DFT results

Compound & Space group & System & Theory & Remark & Top optical phonon [cm-1] & measured \\
\hline
GaAlBN$_{3}$ & C222$_{1}$ & - & MACE-MPA-0 (machine-learned potential) & without LO-TO splitting & 859 & - \\
In$_{4}$Ga$_{2}$Sb$_{3}$As$_{3}$ & Cm & - & PET-MAD-S 1.6 (machine-learned potential) & without LO-TO splitting & 227 & - \\
CdZn$_{3}$O$_{4}$ & Amm2 & - & SevenNet-l3i5 (machine-learned potential) & without LO-TO splitting & 542 & - \\
InGaCdO$_{4}$ & R3m & - & CHGNet 0.3.0 (machine-learned potential) & without LO-TO splitting & 535 & - \\
PbSnSSe & Pmm2 & biaxially strained by -2.25% in the (001) plane, cell otherwise fixed & PBE & without LO-TO splitting & 157 & - \\
SiSe2 & P6222 & - & PBE+D3(BJ) & without LO-TO splitting & 475 & SiSe2 (bulk chain structure of edge-sharing tetrahedra, Ibam): highest zone-centre phonon = 515 cm⁻¹ (Raman) \\
Ti$_{2}$N$_{2}$O & Cmc2$_{1}$ & - & PBE & without LO-TO splitting & 848 & - \\
Bi$_{4}$S$_{3}$Te$_{3}$ & R3m & - & MACE-MPA-0+D3(BJ) (machine-learned potential) & without LO-TO splitting & 263 & - \\
Li6Hf2S7 & C2/c & - & SevenNet-0 (machine-learned potential) & without LO-TO splitting & 364 & - \\
W$_{4}$Se$_{7}$Te & P3m1 & -1.2% isotropic strain within the (0001) plane & PBE+D3(BJ) & without LO-TO splitting & 306 & - \\
YSc & P$\bar{6}$m2 & -1.2% isotropic strain within the (0001) plane & PET-MAD-S 1.6 (machine-learned potential) & without LO-TO splitting & 162 & - \\
Au$_{3}$Fe & C2/m & - & SevenNet-0 (machine-learned potential) & doubtful: it relaxed to a cell whose proportions differ from the given one's by over 8%; without LO-TO splitting & 193 & - \\
HfPtSe4 & P2/m & - & PET-OMat-S+D3(BJ) (machine-learned potential) & without LO-TO splitting & 224 & - \\
CsCl-type RuSi & Pm$\bar{3}$m & - & PET-OMat-S (machine-learned potential) & without LO-TO splitting & 230 & - \\
Zr$_{2}$CSi & Pmmn & - & PET-OMat-S (machine-learned potential) & without LO-TO splitting & 554 & - \\
TaNSe & P2$_{1}$/c & - & LDA & without LO-TO splitting & 736 & - \\
delta′-LiAl$_{3}$ & - & +1.5% strain along [111], no Poisson relaxation & CHGNet 0.3.0 (machine-learned potential) & without LO-TO splitting & 330 & - \\
ZnPbO$_{2}$ & - & 2D sheet & LDA & without LO-TO splitting & 537 & - \\
VRu$_{2}$IrO$_{8}$ & Cmm2 & - & PET-OMat-S (machine-learned potential) & without LO-TO splitting & 665 & - \\
rock-salt AgCl & Fm-3m & - & LDA & without LO-TO splitting & 143 & highest zone-centre phonon = 105 cm⁻¹ (290 K, far-infrared reflection) \\
ZnO & P42/mnm & +0.5% biaxial strain in the (001) plane & PBE & without LO-TO splitting & 549 & unstrained ZnO (P63mc): highest zone-centre phonon = 551.7 cm⁻¹ (single crystal, 10 K, inelastic neutron scattering) \\
Ta$_{4}$GeC$_{3}$ & P$\bar{4}$3m & uniaxial [001] strain of +1% & PET-OMAD-S (machine-learned potential) & without LO-TO splitting & 683 & - \\
zinc-blende GaSb & F$\bar{4}$3m & +1% isotropic strain within the (001) plane & PBEsol & without LO-TO splitting & 220 & unstrained GaSb (zinc blende, F-43m): highest zone-centre phonon = 225.6 cm⁻¹ (Raman scattering) \\
Zn$_{2}$SSe & Cm & - & PBEsol & without LO-TO splitting & 318 & - \\
zinc-blende HgTe & - & under an applied pressure of 4 GPa & PBEsol & without LO-TO splitting & 132 & HgTe (zinc blende, F-43m): highest zone-centre phonon = 116 cm⁻¹ (film, 1.5 K, resonant Raman scattering) \\
NaGeI$_{3}$ & P2$_{1}$/m & - & PET-OMat-S (machine-learned potential) & without LO-TO splitting & 170 & - \\
graphite (C) & P6$_{3}$/mmc & biaxially strained by +1% in the (0001) plane, cell otherwise fixed & LDA & without LO-TO splitting & 1553 & unstrained C (hexagonal graphite, P63/mmc): highest zone-centre phonon = 1588 cm⁻¹ (infrared spectroscopy) \\
Ca$_{2}$AuAg & Fm$\bar{3}$m & - & LDA & without LO-TO splitting & 213 & - \\
cubic SrHfO$_{3}$ & Pm$\bar{3}$m & - & SevenNet-0 (machine-learned potential) & without LO-TO splitting & 553 & - \\
ZrTiO$_{4}$ & Cmmm & uniaxial [001] strain of +1.5% & rigid-ion Morse (force field) & without LO-TO splitting & 906 & unstrained ZrTiO4 (zirconium titanate, Zr/Ti disordered, Pbcn): highest zone-centre phonon = 790 cm⁻¹ (powder, Raman spectroscopy) \\
SiGe5N8 & I-4 & - & PET-MAD-S 1.6 (machine-learned potential) & without LO-TO splitting & 881 & - \\
wurtzite CdS & - & uniaxial [11$\bar{2}$0] strain of +2% & MACE-MPA-0+D3(BJ) (machine-learned potential) & without LO-TO splitting & 289 & CdS (F-43m): highest zone-centre phonon = 246 cm⁻¹ (film, 4.1 nm, 100 K, in situ resonant Raman) \\